Simulation summary

Mg2Ni10As3P (C2) / r2SCAN / average volume per atom: 12.9 Å^3/atom
Ag3AsSe3 (R3c), -1.5% biaxial strain in the (0001) plane / r2SCAN / average volume per atom: 23.9 Å^3/atom; vs measured: unstrained Ag3AsSe3 (R3c): volume = 23.06 Å³/atom (diffraction)
CaCoRuGe2 (I-4m2) / MACE-MPA-0 (machine-learned potential) / average volume per atom: 17.6 Å^3/atom
IrMoO5 (Amm2), at 8 GPa / PBEsol / average volume per atom: 12.5 Å^3/atom
U3O8 (Cmmm), +2.25% biaxial strain in the (010) plane / PBEsol / average volume per atom: 15.4 Å^3/atom; vs measured: unstrained U3O8 (C222): volume = 15.08 Å³/atom (diffraction)
C14 TiCr2 (P63/mmc), -0.75% biaxial strain in the (10-10) plane / r2SCAN / average volume per atom: 13.1 Å^3/atom; vs measured: unstrained TiCr2 (P63/mmc): volume = 14.05 Å³/atom (diffraction)
La4Tl3 (R-3) / r2SCAN / average volume per atom: 31.9 Å^3/atom
Nb2MoWSe8 (Pm), +1% biaxial strain in the (001) plane / r²SCAN+D3(BJ) / average volume per atom: 21.4 Å^3/atom
V3Ag (Pm-3m), at 7.5 GPa / PET-MAD-S 1.6 (machine-learned potential) / average volume per atom: 13.8 Å^3/atom
MnLi2SiTe4 (I-42m) / PBEsol / average volume per atom: 28.8 Å^3/atom
ZnIn3AsTe4 (P1), P1 order with 39% unlike pairs / r2SCAN / average volume per atom: 33.0 Å^3/atom
In7Te10 (R32), at 6 GPa / PBEsol / average volume per atom: 30.0 Å^3/atom; vs measured: In7Te10 (R32) at ambient pressure: volume = 35.52 Å³/atom (diffraction)
Pt4B (R-3m) / PBEsol / average volume per atom: 13.9 Å^3/atom
Nb4CrMoB4 (P4/m) / PBEsol / average volume per atom: 11.6 Å^3/atom
GaSbSe2Te (P3m1) / vdW-DF3-opt2 / average volume per atom: 26.1 Å^3/atom
Al3PAs2 (I-4m2) / MN15 / average volume per atom: 21.7 Å^3/atom
Mn5In (Cmmm), +1% uniaxial strain along [010] / r2SCAN (remark: doubtful: it relaxed to a cell whose proportions differ from the given one's by over 8%) / average volume per atom: 16.1 Å^3/atom
lonsdaleite silicon / Tersoff (force field) / average volume per atom: 20.0 Å^3/atom; vs measured: Si (Fd-3m): volume = 20.02 Å³/atom (diffraction)
Ge2SnSSe2 (P-3m1) / r2SCAN / average volume per atom: 22.9 Å^3/atom
Ag2HgSnSe2Te2 (C2) / HSE06 / average volume per atom: 31.0 Å^3/atom
PtS2O6F2 (P-3) / rev-vdW-DF2 / average volume per atom: 13.9 Å^3/atom
IrFeBi2O8 (Cmmm) / PBEsol (remark: doubtful) / average volume per atom: 12.7 Å^3/atom
Ag10Au2In3Sn (Pmmm) / r2SCAN / average volume per atom: 18.5 Å^3/atom
ZrV5Cr2 (I4/mmm) / r²SCAN+rVV10 / average volume per atom: 13.6 Å^3/atom
Fe5Sn2Si (Cmmm), +1.5% uniaxial strain along [010] / PET-OMat-S (machine-learned potential) (remark: not the ground state) / average volume per atom: 13.6 Å^3/atom
RbCaSbBr6 (P312) / PBEsol0 / average volume per atom: 38.4 Å^3/atom
Ga3PAs2 (I-4m2) / r²SCAN+D3(BJ) / average volume per atom: 21.8 Å^3/atom
Au2In2Sb (P-3m1), -2% biaxial strain in the (0001) plane / PBEsol / average volume per atom: 23.3 Å^3/atom
HfTi2B4 (Immm) / HSE06 / average volume per atom: 10.2 Å^3/atom
LaPt4Si (Cmmm) / vdW-DF-cx / average volume per atom: 17.8 Å^3/atom
LaNi2S4 (I41/a), spins alternating (001) planes / PBEsol / average volume per atom: 18.5 Å^3/atom
In5Ga2PSb6 (R3m) / r2SCAN / average volume per atom: 32.0 Å^3/atom